Simulation summary

LuCuZnAs2 in Pnma, (301) surface | r²SCAN (remark: perhaps lowered by a distortion) | E_surf: 0.68 J/m2
rhombohedral AlCr6Rh3O24 in R3 | r²SCAN+U | calculated EP at the smallest direct gap: 0.05 eV | calculated blueshift of the optical absorption onset from the electronic band gap: 0.06 eV | Δn(589 nm): 0.610 | refractive index at a wavelength of 589 nm: 3.14
β-NiB4O7 | r²SCAN+U | site magnetic moment (max.): 1.71 μ_B | magnetization: 0.00 T | min(E_non-FM) − EFM: -2 meV per magnetic atom
Rb2As3 in Fddd | HSE | calculated bandgap energy: 1.31 eV
InTh4S3 in Pm-3m | r²SCAN | shear modulus: 38 GPa | modulus of elasticity in tension: 102 GPa
cubic scandium sesquioxide, temperature: 300 | GGA-PBEsol | κ_lat,c (300 K, BTE, PBEsol): 13.19 W/mK [experimental value: thermal conductivity = 17 W/(m K) (bixbyite, 298 K)]
WZ aluminium arsenide | HSE06+D3 | cell volume per atom: 22.1 Å^3/atom [experimental value: AlAs (F-43m): volume = 22.67 Å³/atom (diffraction)]
La4As3 in I-43d, (211) surface | r²SCAN+rVV10 | E_surf: 1.09 J/m2
orthorhombic CsMgZnBiSe in C2221 | r²SCAN | cell volume per atom: 32.0 Å^3/atom
HfSnO3 in R-3, carriers: holes | PBEsol, with HSE06's band energies | acoustic scattering fraction of the p-type resistivity ρac/ρ (nearest 5%): 0.00 % | valence-band DOS mass m*_DOS based on HSE06 band energies: 0.55 m0
orthorhombic MgBeSiO4 in Cmcm | r²SCAN | cell volume per atom: 9.0 Å^3/atom
orthorhombic Dy5Ga2Sn9 in Immm | r²SCAN | density: 8.39 g/cm^3 | energy above the lowest-energy combination of other phases: 52 meV atom⁻¹ | DOS at the Fermi level: 0.37 per eV per atom